Computed values

| Formula | Space group | Method | Result | lab value |
|---|---|---|---|---|
| C₆H₁₈B₁₀O₂ | P1̄ | r2SCAN+rVV10 | conduction-band effective mass 6.30 m_0 | - |
| Sn₂PaNa₃Te₆ | C2/m | r2SCAN+rVV10 | mean atomic volume 31.9 Å^3/atom | - |
| Pd₂HoSi | Pnma | DFT (r2SCAN) | optical absorption per unit volume of a small spherical particle in water between 400 and 700 nm 17 μm²/μm³; optical absorption per unit volume of a small spherical particle in water between 700 and 1350 nm 5.0 μm²/μm³ | - |
| RbCN₃O₆ | P2₁/c | DFT (r2SCAN) | mean Bader charge on rubidium atoms 0.92 e; mean Bader charge on carbon atoms 1.20 e; mean Bader charge on nitrogen atoms 0.31 e; mean Bader charge on oxygen atoms -0.51 e | - |
| YbNaSiO₄ | Pnma | DFT (r2SCAN) | hole effective mass along the b axis 1.8 m_0; hole effective mass along the a axis 7.5 m_0; effective hole mass along the crystallographic c axis 8.1 m_0 | - |
| Sr2ZnGa3Al4 | P-4m2 | DFT (r2SCAN) | bulk modulus 60 GPa | - |
| Al₅MgSc₂ | Amm2 | DFT (r2SCAN) | elastic stiffness constant C11 155 GPa; elastic stiffness constant C12 48.1 GPa; elastic stiffness constant C13 44.0 GPa; elastic stiffness constant C22 140 GPa; elastic stiffness constant C23 52.2 GPa; elastic stiffness constant C33 158 GPa | - |
| NpCu₂Ra₂S₅ | C2/m | DFT (r2SCAN) | hole effective mass along the b axis 0.61 m_0; valence-band hole effective mass at an angle of 3° to a 2.2 m_0; effective hole mass along a direction tilted 3° from the normal to the a–b plane 6.7 m_0 | - |
| GaZn₅Ag₂ | I4mm | DFT (r2SCAN) | free-carrier plasma energy without interband screening 7.47 eV; minimum unscreened ħω_p over polarizations 6.17 eV; energy of the lowest-lying plasmon 12.26 eV; −Re(ε)/Im(ε) at a wavelength of 633 nm 1.3; fraction of incident sunlight absorbed by an opaque specimen 18 %; luminous transmittance of a 10 nm thick film 14 % | - |
| Ga7Al3 | P-1 | DFT (r2SCAN) | elastic stiffness constant C44 19.6 GPa; elastic stiffness constant C55 17.1 GPa; elastic stiffness constant C66 19.3 GPa; elastic stiffness constant C14 5.2 GPa; elastic stiffness constant C15 0.9 GPa; elastic stiffness constant C16 -1.5 GPa | - |
| Nowotny–Juza lithium zinc phosphide | - | r2SCAN + spin-orbit coupling | r²SCAN energy gap with spin-orbit interaction 1.57 eV | band gap = 2.04 eV (optical measurement at room temperature) |
| AlGaY₂C | P4/mmm | DFT (r2SCAN) | ε″ (interband, 3 eV) 12; ε″ (interband, 5 eV) 5.8 | - |